Calculated properties

Within GGA-PBEsol, Al5InP6 (Cm) is found to have a lattice constant a of 6.777 Å, a lattice constant b of 11.74 Å, a lattice constant c of 6.777 Å, a density of 2.845 g/cm³, a mean distance to the nearest neighbour of 2.376 Å and a β of the conventional cell of 109.5 °. In experiments on Sb2S3 (orthorhombic, Pnma), the density is 4.6 g/cm³. Sb2S3 (R-3m) was studied in r2SCAN+D3(BJ), where its lattice constant a equals 3.882 Å, its lattice constant c equals 27.77 Å, its density equals 4.670 g/cm³, its mean distance to the nearest neighbour equals 2.701 Å and its mean spacing of the layers equals 9.257 Å. A Ti-on-Sc substitution in thortveitite-type Sc2Si2O7 (1-in-10 replacement) was studied in GGA-PBE, where its lattice constant a equals 6.537 Å, its lattice constant b equals 8.567 Å, its lattice constant c equals 4.726 Å, its mean distance from the doped site to its 6 nearest neighbours equals 2.095 Å and its change in volume per atom equals -0.469 %. Within r²SCAN, Sc2InGaO6 (R3) is found to have a lattice constant a of 5.287 Å and a lattice constant c of 14.17 Å. A N-on-O substitution (site 4 of 8) in ordered AlTa0.5Nb0.5O4 (P1) (1-in-24 replacement) was studied in GGA-PBE, where its lattice constant a equals 3.805 Å, its lattice constant b equals 6.435 Å, its lattice constant c equals 6.533 Å, its mean distance from the doped site to its 2 nearest neighbours equals 1.906 Å and its change in volume per atom equals 0.597 %. Ba substituting for Sr (6-fold site) in Sr2PH (P3m1) (1 in 18) was studied in GGA-PBEsol, where its lattice constant a equals 4.416 Å, its lattice constant c equals 6.834 Å, its mean distance from the doped site to its 6 nearest neighbours equals 3.073 Å and its change in volume per atom equals 0.652 %. AgAl6 (C2/m) was studied in GGA-PBEsol, where its lattice constant a equals 8.763 Å, its lattice constant b equals 4.054 Å and its lattice constant c equals 6.499 Å. Within GGA-PBEsol, CsW3O9 (P6/mmm) is found to have a lattice constant a of 7.423 Å and a lattice constant c of 3.826 Å. Within GGA-PBE, ordered In0.875Al0.125N (Pm) is found to have a lattice constant a of 6.112 Å, a lattice constant b of 3.517 Å and a lattice constant c of 11.41 Å. Experiment gives unstrained MoP (P-6m2) a = 3.22, c = 3.19 Å. hexagonal MoP (+2% biaxial strain in the (0001) plane) was studied in GGA-PBE, where its lattice constant a equals 3.308 Å and its lattice constant c equals 3.156 Å. A Ca-on-Ba substitution in BaTaO3 (Pm-3m) (1-in-8 replacement) was studied in GGA-PBE, where its lattice constant a equals 4.117 Å, its mean distance from the doped site to its 12 nearest neighbours equals 2.866 Å and its change in volume per atom equals -0.926 %. Within GGA-PBEsol, ordered Mg0.5Zn0.5S (R3m) is found to have a lattice constant a of 3.886 Å, a lattice constant c of 19.13 Å, a density of 3.064 g/cm³, a mean distance to the nearest neighbour of 2.352 Å and a shortest distance between two atoms of 2.319 Å. A P-on-Se substitution in Sn3SeTe2 (P-3m1) (1-in-4 replacement) was studied in GGA-PBEsol, where its lattice constant a equals 4.328 Å, its lattice constant c equals 10.62 Å, its mean distance from the doped site to its 6 nearest neighbours equals 2.854 Å and its change in volume per atom equals -1.787 %. Ga substituting for Si in NbSiC2 (R3m) (1 in 7) was studied in GGA-PBEsol, where its lattice constant a equals 3.212 Å, its lattice constant c equals 16.50 Å, its mean distance from the doped site to its 4 nearest neighbours equals 2.073 Å and its change in volume per atom equals 1.230 %. A Sb-on-Sn substitution (site 3 of 3) in HfSn3S8 (Cm) (1-in-6 replacement) was studied in r2SCAN+D3(BJ), where its lattice constant a equals 24.58 Å, its lattice constant b equals 3.648 Å, its lattice constant c equals 6.381 Å, its mean distance from the doped site to its 6 nearest neighbours equals 2.608 Å and its change in volume per atom equals 0.111 %. Within GGA-PBEsol, a Pb-on-Sr substitution in Sr2HfRuO6 (I4/m) (1-in-6 replacement) is found to have a lattice constant a of 5.620 Å, a lattice constant c of 8.058 Å, a mean distance from the doped site to its 12 nearest neighbours of 2.844 Å and a change in volume per atom of 0.295 %. Within GGA-PBE, Zr substituting for Hf (site 2 of 4) in Hf4N3 (R3m) (25% Zr) is found to have a lattice constant a of 3.203 Å, a mean distance from the doped site to its 3 nearest neighbours of 2.260 Å and a change in volume per atom of 1.049 %. A Si-on-N substitution in InN (x_Si = 12.5%) was studied in LDA, where its lattice constant a equals 3.574 Å, its lattice constant c equals 5.910 Å, its mean distance from the doped site to its 4 nearest neighbours equals 2.429 Å and its change in volume per atom equals 7.613 %. YPt2Ga2 (I4/mmm) was studied in GGA-PBE, where its lattice constant a equals 4.145 Å, its lattice constant c equals 10.77 Å, its density equals 11.11 g/cm³, its mean distance to the nearest neighbour equals 2.641 Å and its shortest distance between two atoms equals 2.481 Å. Within r²SCAN, ScAl5N6 (C2/m) is found to have a lattice constant a of 5.055 Å, a lattice constant b of 8.772 Å and a lattice constant c of 5.051 Å. When TaN (P-62m) is measured, a = 5.196, c = 2.911 Å (diffraction) and the density is 13800 kg/m³ (ε, hexagonal). ε-TaN (P-62m) was studied in GGA-PBE, where its lattice constant a equals 5.230 Å, its lattice constant c equals 2.924 Å, its density equals 14.02 g/cm³, its mean distance to the nearest neighbour equals 2.094 Å and its shortest distance between two atoms equals 2.053 Å. A Se-on-Te substitution in coloradoite (HgTe) (1-in-16 replacement) was studied in GGA-PBEsol, where its lattice constant a equals 6.494 Å, its mean distance from the doped site to its 4 nearest neighbours equals 2.694 Å and its change in volume per atom equals -1.105 %. A Mg-on-Sb substitution in SbSI (Pnma) (1-in-8 replacement) was studied in PBE+D3(BJ), where its lattice constant a equals 8.492 Å, its lattice constant b equals 3.971 Å, its lattice constant c equals 10.19 Å, its mean distance from the doped site to its 3 nearest neighbours equals 2.534 Å and its change in volume per atom equals -0.747 %. Experiment gives PbMoO4 (I41/a) a = 5.432 Å (tetragonal) and a density of 6.7 g/cm³ (wulfenite). wulfenite (PbMoO4) (I4_1/a) was studied in GGA-PBE, where its lattice constant a equals 5.509 Å, its lattice constant c equals 12.31 Å, its density equals 6.525 g/cm³, its mean distance to the nearest neighbour equals 1.932 Å and its shortest distance between two atoms equals 1.786 Å.